HSE06 predicts that tetragonal MgNaRbSe2 [I-4m2] (at the lattice parameters of RbNaCdSe2) has a computed band gap of 2.88 eV.
r2SCAN+SOC gives hexagonal AlAuHf [P63/mmc] a computed band gap of 0.00 eV.
HISS gives D022 Pd3V [I4/mmm] ((001) plane strained biaxially by -2%) a computed band gap of 0.00 eV.
HSE06 gives orthorhombic AlZnMn4 [Cmmm] a computed band gap of 0.00 eV.
HSE06 predicts that Au2ZnSnS3Se [P1] has a computed band gap of 2.10 eV.
HSE06 gives Hf2GaBi3 [P-4m2] (-1.5% biaxial strain in the (001) plane) a computed band gap of 0.00 eV.
HSE06 predicts that monoclinic PbTl2HgBr4 [C2/m] ((010) plane strained biaxially by -2.25%) has a computed band gap of 2.44 eV.
PBEsol+DMFT predicts that YNi2B2C [I4/mmm] (-2.4% biaxial strain in the (100) plane) has a computed band gap of 0.00 eV. When unstrained YNi2B2C (I4/mmm) is measured, the band gap is 0 eV (a metal, no gap).
HSE06 gives tetragonal SnAgCuBeTe4 [I-4] (remark: doubtful) a computed band gap of 0.38 eV.
LDA gives monoclinic Sn2LiI5 [C2] a computed band gap of 1.04 eV.
HSE06 predicts that tetragonal InZnZrHf [P4mm] (at the lattice parameters of HfTiZnIn) has a computed band gap of 0.00 eV.
LDA predicts that Ca2RuPtO6 [C2/m] has a computed band gap of 0.00 eV.
r2SCAN gives ZrNbAl4 [P6/mmm] a computed band gap of 0.00 eV.
rMGGAC gives CdZnSe2 [P-4m2] (-2% biaxial strain in the (001) plane) (remark: doubtful: the pseudopotential, basis or grid may have caused an error) a computed band gap of 2.12 eV. In the lab, unstrained CdZnSe2 (alloy, F-43m) shows a band gap of 2.1 eV (experimental value quoted from Adachi's 2009 compilation).
SCAN gives tetragonal VKBr4Cl2 [I-4m2] a computed band gap of 0.72 eV.
HLE16 predicts that monoclinic ordered Cs0.75Rb1.25Se [Pm] (at the lattice parameters of Cs3Rb5Te4) has a computed band gap of 2.73 eV.
HSE12 predicts that monoclinic ZrYSb2 [C2/m] has a computed band gap of 0.00 eV.
PBE0 predicts that monoclinic GaAlIn4P2As4 [Cm] ((001) plane strained biaxially by +1.5%) (remark: doubtful: the k-mesh, or the interpolation on it, may be too coarse) has a computed band gap of 1.30 eV.
r2SCAN gives hexagonal YTeF [P63mc] a computed band gap of 1.69 eV.
WC gives cubic Mg4SrK [F-43m] a computed band gap of 0.00 eV.
HISS+SOC gives rhombohedral In2Te [R-3m] a computed band gap of 0.00 eV.
PBEsol+D3(BJ) gives Li2Ba2PAs [P-6m2] a computed band gap of 0.84 eV.
BEEF-vdW gives Cd5Se4Te [I4/mmm] a computed band gap of 0.00 eV. In experiments on CdSe0.8Te0.2 (alloy, P63mc), the band gap is 1.56 eV (film, optical absorption).
DD-RSH-CAM+SOC gives monoclinic Cd2Cu2Ba2S5 [C2/m] (uniaxial strain ∥ [001]: +2%, transverse dimensions constant) a computed band gap of 2.70 eV. Experiment gives unstrained Cd2Cu2Ba2S5 (C2/m) a band gap of 2.21 eV (UV-vis diffuse reflectance).
r2SCAN predicts that rhombohedral AlGaB3N5 [R3m] (at a pressure of 5 GPa) has a computed band gap of 2.93 eV.
rSCAN gives NaBeP [P4/nmm] a computed band gap of 1.89 eV.
optB86b-vdW gives hexagonal NiBaO3 [P63mc] (uniaxially strained by +1.5% along [11-20]) a computed band gap of 1.14 eV.
r2SCAN+rVV10 predicts that Ta2NbC3 [Amm2] has a computed band gap of 0.00 eV.
PBEsol predicts that trigonal AlAgS2 [P3m1] has a computed band gap of 1.77 eV. As measured, AlAgS2 (I-42d) has a band gap of 3.19 eV (the energy of the direct band-edge exciton, at 300 K, by thermoreflectance spectroscopy, on a single crystal).
r2SCAN predicts that rhombohedral AlGa4PAs4 [R3m] ((0001) plane strained biaxially by -1.5%) has a computed band gap of 1.35 eV.
GLLB-SC gives BiSCl [P3m1] (on the lattice of BiSBr) a computed band gap of 3.17 eV. Experimentally, unstrained BiSCl (Pnma) has a band gap of 1.9 eV (powder).
LDA (VWN) gives hexagonal PdSrAs [P63/mmc] (at the lattice parameters of SrPdP) a computed band gap of 0.00 eV.